According to Boltzmann equation in the hybrid HSE06, NiWO₄ (P2/c, monoclinic) has an off-diagonal share of the phonon thermal conductivity at 300 K calculated with HSE06 of 3.89 % and a mean relative phonon linewidth at 300 K (HSE06) of 1.8 %.

At the G0W0 with spin-orbit coupling level, AgZn₂AlTe₄ (I4̄2m, tetragonal) shows a calculated VBM–CBM gap of 2.12 eV.

At the DFT-HSE06 level, ZnGa₂GeN₄ (I4̄2m, tetragonal) shows a calculated min. direct gap of 3.00 eV, a calculated band gap with SOC of 3.00 eV, a ρ_calc of 6.10 g cm⁻³ and an energy relative to the most stable decomposition products of 9 meV/atom. As measured, ZnGa2GeN4 (alloy, P63mc) has a band gap of 3.02 eV.

At the r2SCAN+rVV10 level, Ag₂CdSnTe₂Se₂ (P1, triclinic) shows a G of 12 GPa and a Young's modulus (Y) of 34 GPa.

According to DFT-r2SCAN, ZnAl₄As₄S (R3m, rhombohedral) has a ρ_calc of 3.76 g cm⁻³, an energy relative to the most stable decomposition products of 6 meV/atom and a cohesive energy (E_coh) of 3.72 eV per atom.

At the an optimally tuned hybrid (PBE-based, with a spin-orbit correction) level, BaPbSi₂O₆ (P2₁, monoclinic) shows a calculated Eg,dir − Eg,fund (OT hybrid functional) of 0.08 eV.

At the r2SCAN+rVV10 level, CuGeAsSe (Pca2₁, orthorhombic) (temperature: 300) shows a c-axis phonon thermal conductivity κph at T = 300 K (Boltzmann transport equation, r²SCAN meta-GGA) of 8.10 W/mK.

At the DFT-HSE06 level, ZnIn₂GeAs₄ (I4̄2m, tetragonal) shows a calculated min. direct gap of 0.66 eV and a calculated band gap with SOC of 0.53 eV.

According to DFT-r2SCAN, CaLaCoNbO6 (Pc) has a ρ_calc of 5.75 g cm⁻³, an energy relative to the most stable decomposition products of 12 meV/atom and a cohesive energy (E_coh) of 6.36 eV per atom.

At the DFT-r2SCAN level, the (310) facet of LiTl₅O₈ (F4̄3m, cubic) shows a surface formation energy of 0.67 J/m^2.

At the r2SCAN+U level, ZnCrP₂O₇ (P2₁/c, monoclinic) shows a V/N of 11.5 Å3/atom.

According to r2SCAN, harmonic, Sc2InS (P63/mmc) has a frequency of the lowest-lying optic mode at the Brillouin-zone centre (r²SCAN, imaginary taken as negative) of 64 cm^-1, a r2SCAN wavenumber of the highest optical mode at Γ excluding the non-analytical term of 354 cm^-1, a lowest cell-doubling phonon frequency (r2SCAN, negative if imaginary) of 39 cm^-1, a r²SCAN minimum phonon frequency (negative if imaginary, otherwise set to 0) of 0 cm^-1, a highest frequency in the r²SCAN phonon dispersion of 370 cm^-1 and an average phonon frequency (r2SCAN) of 198 cm^-1.

At the DFT-r2SCAN level, the (10-1) surface of X2-Lu2SiO5 (C2/c) shows a surface formation energy of 1.15 J/m^2.

At the Boltzmann equation in r2SCAN level, Zr3RhO (Cmcm) (remark: without scattering by electrons; metallic, and in good metals electrons carry most of the heat; the lattice part leaves out scattering by electrons, so may be too high) shows a max/min LTC anisotropy at 300 K (DFT-r2SCAN + BTE) of 1.48, a worst-direction phonon thermal conductivity kph at 300 K (Boltzmann transport, r2SCAN) of 3.36 W/mK and a directionally averaged lattice contribution to the thermal conductivity at 300 K (DFT, r2SCAN) of 4.3 W/mK.

At the r2SCAN+rVV10 level, MgHg2ZnTe4 (I-4) shows a formation energy per atom of -0.46 eV per atom.

At the Boltzmann equation in r2SCAN level, beta-ZnC₂O₄ shows a r2SCAN Boltzmann-equation mean phonon linewidth relative to frequency at 300 K of 8.31 %.